First-principles data

When Fe4S3 (R3c, #161) is calculated with r2SCAN+rVV10, the density is 4.49 g/cm³, the energy above competing phases is 67 meV/atom and the cohesive energy is 4.52 eV/atom.
We ran PBEsol on a SrFeAlTiN2(1 0 1) slab (P21/m, #11) and found that its surface energy is 1.14 J/m².
We ran r2SCAN+rVV10 on Cu3SF (Amm2, #38) and found that its volume is 16.3 Å³ per atom.
When the (112) surface of Mn3Fe (Immm) is calculated with r2SCAN, the surface energy is 1.99 J/m².
We ran r2SCAN+rVV10 on NiZn2As2Br2 (P-3m1, #164) and found that its density is 5.41 g/cm³, its cohesive energy is 2.90 eV/atom and its states at Fermi level is 0.229 per eV per atom.
We ran r2SCAN on AlSbSiO6 (P42nm, #102) and found that its density is 5.40 g/cm³, its energy above competing phases is 65 meV/atom and its cohesive energy is 5.58 eV/atom.
When CuFeO2 (P-1, #2) is calculated with r2SCAN+U, the net moment is 0.00 μB per atom. Experimentally, CuFeO2 (delafossite, rhombohedral, R-3m) has a saturation moment per atom of 1.25 μB (powder, in a saturating field, 8 K, pulsed-field magnetization).
We ran r2SCAN on Zn2InAsN4 (Pc, #7) and found that its shear modulus is 78 GPa and its Young's modulus is 201 GPa.
When Cu(OH)Br (P21/c, #14) is calculated with HSE06+D3, the energy of formation is -0.72 eV per atom.
When LiMnPo2 (Pnnm, #58) (double counting: fixed, kelvin: 600) is calculated with PBEsol+DMFT at 600 K with a fixed double counting, paramagnetic, the paramagnet's gap by DMFT is 0.0 eV, the paramagnet's largest lasting local moment along one axis by DMFT is 3.80 μB and the largest instantaneous local moment along one axis by DMFT is 3.95 μB.
When MgCdO2 (I41/amd) is calculated with HSE06, the computed least direct gap is 3.49 eV.
We ran HSE06+D3 on ordered Ag2Se0.5S0.5 (P21, #4) and found that its net moment is 0.00 μB per atom.